HSE06+D3(BJ) predicts that LuBrI2 in P21/m (+0.75% biaxial strain in the (010) plane) has a lowest optical phonon at the zone centre (negative if imaginary) of 37.06 cm⁻¹.
GGA-PBEsol predicts that WHfMoO6 (tungsten hafnium molybdenum oxide) in P312, no. 149 has an energy of formation of -2.3 eV/atom.
GGA-PBEsol predicts that B2 CoGa in Pm-3m, no. 221 has a volume of 11 Å³/atom. As measured, it has a volume of 11.98 Å³/atom (diffraction).
HSE06 predicts that TmBi2Se4Br in P4/mmm, no. 123 has a net moment of 0.2 μB/atom.
GGA-PBEsol predicts that ordered Zn0.5Cd0.5S0.5Se0.5 in Cm, no. 8 (pressurized to 0.5 GPa) (remark: doubtful) has a static permittivity of 10.
vdW-DF-cx gives intermetallic Fe2Pd4CuPt in Cmmm, no. 65 (remark: doubtful: it includes the strain energy of another functional's geometry) an energy of formation of -0.1 eV/atom.
r²SCAN gives ordered Ga0.75Al0.25P0.5As0.5 in Pmm2, no. 25 a lowest optical phonon at the zone centre (negative if imaginary) of 74.36 cm⁻¹, a mean electronic relative permittivity of 9.611 and a long-wavelength refractive index (mean over directions) of 3.100.
PBEsol on HSE06 bands with spin–orbit coupling predicts that Ge2Si in I4_1/amd, no. 141 has an electron mobility at 300 K (mean over directions) of 944.1 cm²/(V s), an electron mobility at 300 K (in the basal plane) of 1074 cm²/(V s), an electron mobility at 300 K (along c) of 685.2 cm²/(V s), a hole mobility at 300 K (mean over directions) of 1915 cm²/(V s), a hole mobility at 300 K (in the basal plane) of 1955 cm²/(V s) and a hole mobility at 300 K (along c) of 1836 cm²/(V s).
HSE06 predicts that ordered Hf0.75Zr0.25Se2 in P-3m1, no. 164 (pressurized to 1 GPa) has a calculated smallest direct gap of 1.760 eV.
GGA-PBEsol predicts that Ga2Sc2BN5 in Imm2, no. 44 (lattice fixed to that of Ga2Al2BN5) (remark: without LO-TO splitting) has a top optical phonon of 943 cm-1.
r²SCAN+D4 predicts that CsRbCa2AsSb in P4mm has a lowest optical phonon at the zone centre (negative if imaginary) of 41.70 cm⁻¹, a mean electronic relative permittivity of 5.431, a long-wavelength refractive index (mean over directions) of 2.331 and a birefringence (extraordinary less ordinary index) of -0.094.
HSE06 predicts that In6SbAs5 in Cm, no. 8 has a volume of 30 Å³/atom.
TPSS predicts that intermetallic WCu2 in I4/mmm, no. 139 (lattice fixed to that of TaCu2) has a density of states within about 0.2 eV of the Fermi level of 0.576 states/eV per atom and a mean Fermi velocity of 5.229 10⁵ m/s.
GGA-PBEsol predicts that intermetallic MgNbZnNi in F-43m, no. 216 has a density of states within about 0.2 eV of the Fermi level of 0.638 states/eV per atom, a mean Fermi velocity of 3.153 10⁵ m/s, a shear modulus (Hill average) of 54.86 GPa, a Young's modulus (Hill average) of 145.0 GPa, an elastic constant C11 of 176.6 GPa and an elastic constant C12 of 114.4 GPa.
MACE-MPA-0 (machine-learned potential) gives K2AsBr5 in C2 (remark: without LO-TO splitting) a top optical phonon of 223 cm-1.
GGA-PBEsol gives GaAl2SbAs2 in Imm2, no. 44 (remark: doubtful) a hole mass (harmonic mean over directions) of 0.167 m_e.
GGA-PBEsol gives ordered BeS0.5Se0.5 in P-4m2, no. 115 (-1% (100) biaxial strain) (remark: without LO-TO splitting) a top optical phonon of 641 cm-1.
GGA-PBEsol predicts that intermetallic ZrTiPt in I4mm, no. 107 (remark: without LO-TO splitting) has a top optical phonon of 280 cm-1.
MACE-MPA-0 (machine-learned potential) gives Ca3Pt2Au in P4/mmm (remark: without LO-TO splitting) a top optical phonon of 216 cm-1.
AFQMC gives MgOF in C2/m, no. 12 a cohesive energy of 4.517 eV/atom.
r²SCAN predicts that V2AlZn5 in C222 has a density of states within about 0.4 eV of the Fermi level of 0.372 states/eV per atom, a spin polarisation near the Fermi level of -69.43 %, a highest zone-centre vibration of the computed cell of 293.8 cm⁻¹ and a largest spin moment on one atom of 2.195 μB.
AM05 gives V2CuGa in P4/mmm a volume of 13 Å³/atom.
MS2 gives ScHfSnN (scandium hafnium tin nitride) in P6_3mc, no. 186 (remark: doubtful: it includes the strain energy of another functional's geometry) an energy of formation of -1.3 eV/atom.
WC predicts that Na2WO2F4 in C2/m, no. 12 has a calculated band gap of 2.5 eV.
BEEF-vdW predicts that InAlS3 (indium aluminum sulfide) in C2/m, no. 12 has an energy of formation of -0.8 eV/atom.
GGA-PBEsol predicts that SnGe5 (tin germanide) in P-4m2, no. 115 has a density of states within about 0.4 eV of the Fermi level of 0.079 states/eV per atom.
GGA-PBEsol predicts that wurtzite-derived Mg2PN3 (-1% (100) biaxial strain) has a calculated smallest direct gap of 4.332 eV.
LDA predicts that potassium fluoroselenite in P2_1/m, no. 11 has a volume of 17 Å³/atom.
GGA-PBEsol gives CaHg2ZnS4 in P3m1 a lowest optical phonon at the zone centre (negative if imaginary) of 19.87 cm⁻¹, a mean lattice thermal conductivity at 300 K of 1.172 W/(m K), a lattice thermal conductivity across the c axis at 300 K of 1.513 W/(m K) and a mean lattice thermal conductivity at 300 K with a single isotope of each element of 1.177 W/(m K).
r²SCAN predicts that Sr2Bi2S5 (strontium bismuth sulfide) in C2/m, no. 12 has a calculated band gap of 1.8 eV.
r²SCAN predicts that intermetallic Au3Ag2 in C2/m, no. 12 (-2.4% (001) biaxial strain) (remark: without LO-TO splitting) has a top optical phonon of 161 cm-1.
r²SCAN gives ordered Ba3Al0.5Ga0.5O5 in I-42m, no. 121 a volume of 17 Å³/atom.